DFT results

formula & space group & system & functional & result & lab value \\
\hline
Zr$_2$InC MAX phase & P6$_3$/mmc, #194 & - & HSE06+D3 & mean atomic volume 17.5 Å³/atom & - \\
rock-salt sodium bromide & - & - & BEEF-vdW & elastic stiffness coefficient c$_{33}$ 40.0 GPa; elastic stiffness coefficient c$_{44}$ 10.2 GPa; elastic stiffness coefficient c$_{66}$ 10.2 GPa & C44 = 10.7 GPa (4.2 K) \\
Rb$_3$Ti$_3$O(PO$_4$)$_3$(P$_2$O$_7$) & Pca2$_1$, #29 & on the r2SCAN structure & PBE0 & calculated minimum vertical gap between the valence and conduction bands 5.17 eV & band gap = 3.54 eV (orthorhombic, UV-Vis diffuse reflectance) \\
CsInCl3 & I4/m & - & vdW-DF-cx & unit-cell parameter a 16.895 Å; lattice constant c 10.993 Å & - \\
EuCdGeSe4 & Ama2 & - & revPBE+D3 & calculated minimum vertical gap between the valence and conduction bands 0.15 eV & band gap = 2.25 eV (orthorhombic) \\
C15 YIr$_2$ & Fd$\bar{3}$m, #227 & - & vdW-DF3-opt2 & unit-cell parameter a 7.534 Å & a = 7.526 Å (MgCu2 type (C15)) \\
uvarovite garnet Ca$_3$Cr$_2$Si$_3$O$_{12}$ & - & - & HSE06+D3 & formation energy from the elements -3.06 eV atom⁻¹ & formation enthalpy = -6034.6 kJ/mol (uvarovite, 298 K) \\
body-centered cubic potassium metal & - & - & r2SCAN, at 300 K with vibrations & mean atomic volume 80.4 Å³/atom & volume = 71.77 Å³/atom (66 K, diffraction) \\
GdCd$_4$O(BO$_3$)$_3$ & Cm, #8 & - & HSEsol & unit-cell parameter a 7.859 Å; unit-cell parameter b 15.570 Å; lattice constant c 3.501 Å; lattice angle β 100.06 ° & - \\
NaVSi$_2$O$_6$ & C2/c, #15 & - & SCAN & calculated E$_g$ 1.41 eV & - \\
La$_5$Si$_3$ & I4/mcm, #140 & - & r2SCANh & unit-cell parameter a 8.035 Å; lattice constant c 14.002 Å & a = 7.95 Å \\
alpha-K$_2$Hg$_3$Sn$_2$S$_8$ & - & - & vdW-DF-cx & unit-cell parameter a 19.601 Å; unit-cell parameter b 9.957 Å; lattice constant c 8.334 Å & a = 19.563, b = 9.853, c = 8.467 Å (single crystal, single-crystal X-ray diffraction, on the paper's own axes) \\